TlHg3Sb2Br3 (Pbcm): calculated and measured properties

Volume: calculated: r2SCAN+rVV10 31.88 Å³/atom | measured: 31.47 Å³/atom (diffraction)